First-principles data

Q: What does r2SCAN+D3(BJ) give for BiSeI (Pnma)?
A: The ρ_calc is 6.920 g/cm^3, the mean distance to the closest neighbouring atom is 2.891 Å, the a is 8.805 Å, the b-axis lattice constant is 4.230 Å, the unit-cell edge length c is 10.69 Å and the average distance from the Se site to its 3 nearest neighbors is 2.816 Å.
When it is measured, the density is 7.16 g/cm³ (298 K, X-ray) and a = 8.707, b = 4.22, c = 10.584 Å (on the paper's own axes).

Q: What does PBE give for A15 Mo3Ga (+2.25% biaxial strain in the (001) plane)?
A: The ρ_calc is 9.414 g/cm^3, the mean distance to the closest neighbouring atom is 2.565 Å, the d_min(Ga–first shell) is 2.761 Å, the maximum first-shell Ga–neighbour separation r_max is 2.834 Å and the lattice strain Δd/d0 of the (001) planes is -1.314 %.

Task: estimate the PBE result for the tin mercury selenide Sn2HgSe3 (No. 164).
Answer: ρ_calc 7.106 g/cm^3, mean distance to the closest neighbouring atom 2.863 Å, a 8.174 Å, unit-cell edge length c 5.451 Å and first-shell ⟨d⟩ at the Sn site 2.868 Å

Q: What does PBE give for the potassium palladium arsenide KPd2As2 (No. 123)?
A: The ρ_calc is 6.342 g/cm^3, the mean distance to the closest neighbouring atom is 2.740 Å, the a is 4.362 Å, the unit-cell edge length c is 5.529 Å and the average distance from the K site to its 16 nearest neighbors is 3.452 Å.